Calculated properties

DFT-r2SCAN predicts that monoclinic In6PAs5 in Cm (ε_biax = -1.5% in the (100) plane) has an atomic volume of 28 Å^3/atom.

DFT-PBEsol gives Cs2ClBr in C2/m (+1.6% biaxial strain in the (001) plane) (remark: doubtful) a harmonic mean of the directional hole effective masses of 2.298 m_0.

AM05 predicts that rorisite (CaFCl) in P4/nmm has an atomic volume of 17 Å^3/atom. Experiment gives it a volume of 17.23 Å³/atom (diffraction).

MACE-MPA-0 (machine-learned potential) predicts that monoclinic LuYLa2O6 in Pm (uniaxially strained by -3% along [100]) has a strain energy of 4.003 meV per atom and a stress along the uniaxial loading direction (positive for tension) of -2.823 GPa.

DFT-PBEsol gives Mg5HgSTe5 in Cm a mass per unit volume of 4.361 g cm⁻³, an average nearest-neighbour interatomic distance of 2.681 Å, a lattice parameter a of 16.47 Å, a b-axis length of 4.482 Å, a cell parameter along the c axis of 10.61 Å and an angle β between the conventional lattice vectors a and c of 105.3 °.

HSEsol predicts that zinc-blende gallium nitride in F-43m has a calculated E_g (direct) of 2.996 eV. Experiment gives GaN (F-43m) a band gap of 3.3 eV (zincblende, 0 K).

DFT-PBEsol predicts that tetragonal Os4RbCsO12 in I-4m2 (ε_biax = -1% in the (001) plane) (remark: doubtful: the cells may differ in a second way, such as a distortion that only some of them made, so their differences needn't come from the stated change) has a longest O bond length in the first coordination shell of 1.921 Å.

DFT-PBE predicts that tetragonal Co2SrP2 in I4/mmm (remark: doubtful: it includes the strain energy of another functional's geometry) has an E_f of -0.8 eV atom⁻¹.

PBE+U predicts that tetragonal SnCu2ZnO4 in P4mm has a calculated energy gap of 0.0 eV.

DFT-PBE gives trigonal CdZn4MgO6 in P3m1 (ε_biax = -0.8% in the (0001) plane) a perpendicular strain ε_⊥ along the (0001) normal of 0.724 %.

LAK gives monoclinic MoW3S5Se3 in Pm a calculated E_g (direct) of 1.385 eV.

DFT-PBE gives trigonal GaInBAs3 in P3m1 an elastic stiffness constant C33 of 158.3 GPa and an elastic stiffness constant C44 of 34.67 GPa.

optB88-vdW predicts that Cs4TlNbBr12 in R-3m has an E_f of -1.6 eV atom⁻¹.

rVV10 predicts that orthorhombic tin monoxide in Pmn21 (ε_biax = -1% in the (010) plane) (remark: without LO-TO splitting) has an ω_max(Γ) of 457 cm^-1.

rev-vdW-DF2 predicts that hexagonal Mn2AsP2 in P63/mmc (ε_biax = +1.5% in the (11-20) plane) has an atomic volume of 13 Å^3/atom.

DFT-PBE predicts that tetragonal ordered Hf0.25Zr0.75O2 in P-4m2 (uniaxially strained by +1.2% along [001]) has a strain energy of 1.200 meV per atom and a stress along the uniaxial loading direction (positive for tension) of 2.860 GPa.

DFT-PBE predicts that hexagonal Co3Ti3Si2Ge in P-6 (ε_biax = +1% in the (0001) plane) has a magnetic moment of 0.1 Bohr magnetons per atom.

DFT-PBE predicts that trigonal Ga3PAs2 in P3m1 has an atomic volume of 23 Å^3/atom.

PET-OMAD-S (machine-learned potential) gives hexagonal ordered Sc0.75Al0.25N in P-6m2 an E_f of -1.7 eV atom⁻¹.

DFT (LDA) gives rhombohedral GaInAl2S6 in R3 an atomic volume of 18 Å^3/atom.

DFT-PBEsol gives In2Sn in Fm-3m (on the lattice of Mg2Sn) a ⟨v_F⟩ of 9.960 10⁵ m/s, a Drude ħω_p (rms average over x, y and z) of 5.684 eV and a ρ × λ (directional average) of 18.99 10⁻¹⁶ Ω m².

DFT-PBEsol predicts that hexagonal Ga3Ti2Hf3 in P63/mcm (ε_biax = +1.6% in the (0001) plane) has a maximum spin magnetic moment on a single atom of 0.025 μB, a strain energy of 9.072 meV per atom and a mean in-plane stress σ_∥ (positive = tensile) of 4.330 GPa.

DFT (LDA) predicts that rhombohedral In2ZnP2I2 in R3m has an electronic density of states near the Fermi level (within about 0.4 eV) of 0.301 states/eV per atom.

WC predicts that tetragonal GaAlB2P4 in P-42m (remark: without LO-TO splitting) has an ω_max(Γ) of 668 cm^-1.